Computed values

Formula & Symmetry & System & Functional & Remark & Calculated band gap [eV] & experiment \\
\hline
Ti3Nb3GeSi2 & - & (10-10) film, about 12 Å thick (on the ordered crystal's own axes), with Pt for the outermost Si & HSE06 & - & 0.00 & - \\
ordered Sr$_{0.5}$Ca$_{0.5}$Ga & - & (010)-oriented film, slab thickness of about 8 Å, indexed in the ordered cell, Ca atoms nearest the surface replaced with Mg & HSE06 & - & 0.00 & - \\
Al$_{2}$IrTi & - & (100)-oriented film, thickness ≈ 8 Å & LDA & - & 0.00 & - \\
MnS$_{6}$Ta$_{2}$ & C2/m & - & HSE06+D3(BJ) & - & 0.00 & - \\
BiCdTl$_{3}$ & P2$_{1}$/m & - & HISS & - & 0.00 & - \\
In$_{8}$Sn$_{3}$ & C2/m & - & HSE06 & - & 0.00 & - \\
Ir$_{2}$TaZr & P4/mmm & (110) facet, film 8.4 angstroms in thickness & optB88-vdW & - & 0.00 & - \\
Co$_{2}$Y$_{3}$ & P-3m1 & (10-10) facet, film 11.9 angstroms in thickness & HSE06 & - & 0.00 & - \\
NaRhSe$_{2}$ & R-3m & (11-20) facet, film 5.7 angstroms in thickness & r2SCAN & - & 0.00 & - \\
AuO & P21/c & (110) surface, 10.9 Å film & HISS & - & 0.73 & - \\
Mg$_{2}$N$_{2}$Zn & I4/mmm & - & PBEsol & - & 0.38 & - \\
AlIn$_{3}$Ir$_{4}$Rh$_{4}$Zn$_{4}$ & P-43m & - & HSE06 & - & 0.00 & - \\
NiPS & P2$_{1}$/c & - & PBEsol & - & 0.00 & - \\
MgZn4O5 & Immm & (010) surface, 6.4 Å film & HSE06 & - & 2.78 & Mg0.2Zn0.8O (wurtzite, P63mc): band gap 3.58 eV (film, 300 K, UV-Vis transmittance and reflectance) \\
AgAlY & P-62m & (10-10) facet, film 6.2 angstroms in thickness & vdW-DF3-opt2 & - & 0.00 & - \\
Mo$_{3}$Se$_{4}$Te$_{2}$ & Cm & - & vdW-DF2 & - & 0.70 & - \\
GeNi$_{6}$Zn$_{2}$ & - & (10-10)-oriented film, slab thickness of about 12 Å, indexed in the ordered cell, Ni atoms nearest the surface replaced with Pd & HISS & - & 0.00 & - \\
AsClSe & C2/m & two-dimensional (2D) nanosheet, 2-layer-thick film & HSE12 & - & 1.93 & - \\
MoPtRh & I4mm & (110) facet, film 9.7 angstroms in thickness & HSE06 & - & 0.00 & - \\
FeRhS$_{4}$ & P2$_{1}$/c & (001) facet, film 11.0 angstroms in thickness & r²SCAN+rVV10 & doubtful: the gap is so narrow that the bands may be crossed or inverted & 0.13 & - \\
LaSc$_{2}$Y$_{2}$ & - & (101)-oriented film, slab thickness of about 12 Å, indexed in the ordered cell, Sc atoms nearest the surface replaced with Zr & HSE06 & - & 0.00 & - \\
(100) tetragonal ScCoFeGe$_2$ surface & #119 & 5.8 Å film & LDA & - & 0.00 & - \\
AlZr$_{2}$ & Cmcm & - & AM05 & - & 0.00 & AlZr2 (phase not stated): band gap 0 eV (metallic, no gap) \\
ordered Mg$_{0.8}$Zn$_{0.2}$In & P-1 & - & r²SCAN+D3(BJ)-ATM & - & 0.00 & - \\